DFT results

r²SCAN gives orthorhombic Cu-Ga compound Cu$_{11}$Ga [#65] a cell volume per atom of 11.7 Å³ per atom.

r²SCAN predicts that hexagonal MnNiGe (manganese nickel germanide) [#189] has a cell volume per atom of 13.2 Å³ per atom.

r2SCAN+U+rVV10 gives triclinic C$_7$H$_{10}$CoN$_2$O$_{11}$ [#2] a cell volume per atom of 9.1 Å³ per atom.

r2SCAN+rVV10 predicts that hexagonal Nb$_3$PoCl$_7$ [#186] has a cell volume per atom of 25.5 Å³ per atom.

r2SCAN+U gives orthorhombic Fr$_2$CoO$_3$ (francium cobalt oxide) [#63] a cell volume per atom of 23.6 Å³ per atom.

r²SCAN gives monoclinic Am$_2$(CN$_2$)$_3$ [#12] a cell volume per atom of 13.8 Å³ per atom.

r²SCAN gives Sc3O [P6322] a cell volume per atom of 17.8 Å³ per atom.

r2SCAN+rVV10 gives monoclinic WTe$_2$ (tungsten telluride) [#12] a cell volume per atom of 26.4 Å³ per atom.

r2SCAN+rVV10 gives rhombohedral LaYSe$_2$ (lanthanum yttrium selenide) [#160] a cell volume per atom of 26.2 Å³ per atom.

r2SCAN+rVV10 gives orthorhombic Cs$_2$LiBaBr$_5$ (cesium lithium barium bromide) [#36] a cell volume per atom of 38.2 Å³ per atom.

r2SCAN+rVV10 predicts that C4H6O6 [P-1] has a cell volume per atom of 8.0 Å³ per atom. In the lab, C4H6O6 (P-1) shows a volume of 8.67 Å³/atom (293 K, diffraction).

r²SCAN gives monoclinic Y$_3$Al$_4$Ge$_2$ (yttrium aluminum germanide) [#12] a cell volume per atom of 21.2 Å³ per atom.

r²SCAN gives tetragonal Ti$_2$As (titanium arsenide) [#139] a cell volume per atom of 15.9 Å³ per atom.

r²SCAN gives tetragonal ordered LaMg$_{0.5}$Zn$_{1.5}$Ga$_2$ [#115] a cell volume per atom of 20.3 Å³ per atom.

r²SCAN gives cubic Nb-Pt-Ga compound Nb$_6$PtGa [#200] a cell volume per atom of 17.2 Å³ per atom.

r2SCAN+rVV10 predicts that Cd(IO3)2 [P212121] has a cell volume per atom of 15.5 Å³ per atom. As measured, it has a volume of 15.86 Å³/atom (diffraction).

r²SCAN gives orthorhombic Nb$_2$MoSb (niobium molybdenum antimonide) [#40] a cell volume per atom of 17.7 Å³ per atom.

r²SCAN gives cubic Mn-Hf-Al compound Mn$_2$HfAl [#225] a cell volume per atom of 15.5 Å³ per atom.

r2SCAN+rVV10 gives triclinic C$_{16}$H$_{20}$O$_2$S [#2] a cell volume per atom of 8.7 Å³ per atom.

r²SCAN predicts that orthorhombic Li$_2$SiSe$_3$ [#36] has a cell volume per atom of 23.1 Å³ per atom.

r²SCAN predicts that YPtSn3 [Cmmm] has a cell volume per atom of 24.8 Å³ per atom.

r2SCAN+rVV10 predicts that TlUH2Br8 [P-1] has a cell volume per atom of 32.2 Å³ per atom.

r²SCAN gives hexagonal Pr-Sn compound Pr$_5$Sn$_3$ [#193] a cell volume per atom of 33.0 Å³ per atom.

r²SCAN gives orthorhombic KBi(SO$_4$)Cl$_2$ [#19] a cell volume per atom of 19.9 Å³ per atom. Experiment gives it a volume of 19.92 Å³/atom (293 K, diffraction).

r²SCAN predicts that trigonal La-Ni-Pd-Ga compound La$_2$NiPd$_3$Ga$_2$ [#156] has a cell volume per atom of 20.1 Å³ per atom.

r2SCAN+rVV10 gives C14H34B18CoOS4 [P1] a cell volume per atom of 9.4 Å³ per atom.

r²SCAN predicts that Sc3C2Br [P63/mmc] has a cell volume per atom of 15.8 Å³ per atom.

r²SCAN gives BaCaZn17 [R3m] a cell volume per atom of 16.6 Å³ per atom.

r²SCAN gives tetragonal La$_2$Rh$_5$SnB$_2$ (lanthanum rhodium tin boride) [#127] a cell volume per atom of 15.8 Å³ per atom.

r²SCAN gives orthorhombic EuAuGe (europium gold germanide) [#44] a cell volume per atom of 22.2 Å³ per atom. As measured, it has a volume of 22.27 Å³/atom (diffraction).

r²SCAN predicts that WPt12Ga3 [P4/mmm] has a cell volume per atom of 15.1 Å³ per atom.

r2SCAN+rVV10 predicts that triclinic KNpH$_2$F$_8$ [#2] has a cell volume per atom of 13.9 Å³ per atom.